| Formula | Space group | Case | Theory | Calculated E_g (direct) [eV] | measured |
|---|---|---|---|---|---|
| Al₃AsInSb₃ | R3m, #160 | - | mBEEF | 1.136 | - |
| Y₂GeO₅ (yttrium oxyorthogermanate) | Cmc2₁, #36 | -1% (001) biaxial strain | hybrid DFT (HSE06) | 4.052 | - |
| K₂Se₄TlV | I-42m, #121 | -2% strain applied along the [001] axis | DFT (r2SCAN) | 1.523 | - |
| γ-silicon nitride | - | +3% strain applied along the [111] axis | DD-r2SCANH | 5.080 | unstrained Si3N4 (cubic spinel, Fd-3m): band gap = 4.8 eV (powder, soft X-ray absorption and emission spectroscopy) |
| anatase titanium dioxide | - | - | hybrid DFT (HSE06) | 3.971 | smallest direct gap = 3.98 eV (anatase, experiment quoted from earlier work) |
| AcNa₂S₄Y | P2/m, #10 | at 4.5 GPa | hybrid DFT (HSE06) | 3.217 | - |
| CaWO4 | I41/a | -2% uniaxial strain along [001] | r2SCAN+D3(BJ) | 4.591 | - |
| chalcopyrite zinc silicon nitride | - | +2% (110) biaxial strain | LDA+U | 3.565 | - |
| In₂N₅Sc₃ | R-3m, #166 | - | optB88-vdW | 1.827 | - |
| LuVO₄ (lutetium orthovanadate) | I4₁/amd, #141 | using the BiVO₄ cell parameters | DFT (r2SCAN) | 3.168 | LuVO4 (I41/amd): optical gap = 3.76 eV (at an unstated temperature, by optical absorption, on a single crystal) |
| CrN2 | P63/mmc | - | r2SCAN0 | 1.364 | - |
| Cs3Rb2CuSb2 | R-3m | - | hybrid DFT (HSE06) | 1.884 | - |